Computed values

According to DFT-PBE, an I dopant on a Te site in Se1 Te2 [P1, triclinic] (1 out of 18) has a calculated maximum gap around the Fermi energy of 0.210 eV and a calculated highest occupied to lowest unoccupied eigenvalue gap of 0.000 eV.
At the DFT (LDA) level, a sheet of HfZrS4 [C2/m] (1 layer) shows an E_vac − E_VBM of 6.50 eV.
According to rigid-ion Morse (force field), the ordered Zr0.5Ti0.5O2 (010) surface [P21212, orthorhombic] (t_film = 12.8 Å) has a specific surface energy of 1.93 J/m².
According to rev-vdW-DF2, a 2D form of orthorhombic germanium monoselenide (layer count 2) has an electron affinity χ of 3.72 eV. Measurements on GeSe (Pnma) find an electron affinity of 4.27 eV (ionisation energy less the band gap).
At the AM05 level, Ca2 Cd1 Ge1 [Fmmm, orthorhombic] (remark: doubtful: it includes the strain energy of another functional's geometry) shows a ΔEf of -0.46 eV atom⁻¹.
At the r2SCAN+D3(BJ) level, a Br dopant on a Te site (site 3 of 9) in Bi2 Sb4 Te9 [P1, triclinic] (1 out of 18) shows a unit-cell edge length a of 4.372 Å, an average distance from the impurity site to the 6 nearest atoms of 3.262 Å and a volumetric strain based on volume per atom of 0.378 %.
According to PET-OMat-S (machine-learned potential), a neutral Zn vacancy in InGaZnO4 [R3m] (28-atom cell, from the pure elements) has a defect formation energy of 5.77 eV.
At the DFT-PBEsol level, CdSiP2 [R3m] shows an electronic DOS in a window of about ±0.2 eV centered on the Fermi energy of 0.287 states/eV per atom and an average vF of 3.660 10⁵ m/s.
According to DFT-PBE, the Al2 Nb1 Ru3 (10-10) surface [P-3m1, trigonal] (t_film = 3.8 Å) has a mean nearest-neighbour distance of 2.531 Å, a distance between the top and bottom atomic planes of the slab of 2.441 Å and a minimum nearest-neighbour distance of 2.483 Å.
At the DFT-PBEsol level, the FeB-type titanium monosilicide (001) surface [Pnma, orthorhombic] (t_film = 14.9 Å) shows a mean nearest-neighbour distance of 2.453 Å, a distance between the top and bottom atomic planes of the slab of 14.07 Å and a minimum nearest-neighbour distance of 2.368 Å.
At the DFT-PBEsol level, a neutral Mo-on-Re antisite (site 2 of 2) in Mo1 O12 Re3 [P4/mmm, tetragonal] (32-atom supercell, referenced to the pure elements) (remark: doubtful) shows a defect formation energy of -1.48 eV.
At the LAK level, the ordered Ga0.5Al0.5N (11-20) surface [P3m1, trigonal] (t_film = 9.5 Å) shows an E_vac − E_VBM of 6.08 eV.
At the DFT-PBEsol level, the (11-20) surface of AuAg6 [R-3] (3.8 Å film) shows a work function of 4.53 eV.
At the r2SCAN+rVV10 level, HfZrN2 [P4/mmm] shows an electronic DOS in a window of about ±0.4 eV centered on the Fermi energy of 0.310 states/eV per atom and a formation energy referenced to the Fm-3m phases of HfN and ZrN of 4.373 meV per atom.
According to HSE03, the (101) face of rutile (titania) (t_film = 9.9 Å) has an E_vac − E_VBM of 7.64 eV. In experiments on TiO2 (P42/mnm), the ionisation energy is 8.2 eV ((110) face).
According to DFT-r2SCAN, a neutral missing Mn atom (10-fold site) in Bi1 Mn6 Sn1 [P-6m2, hexagonal] (24-atom supercell, referenced to the pure elements) (remark: doubtful: it includes the strain energy of another functional's geometry) has a defect formation energy of -0.58 eV.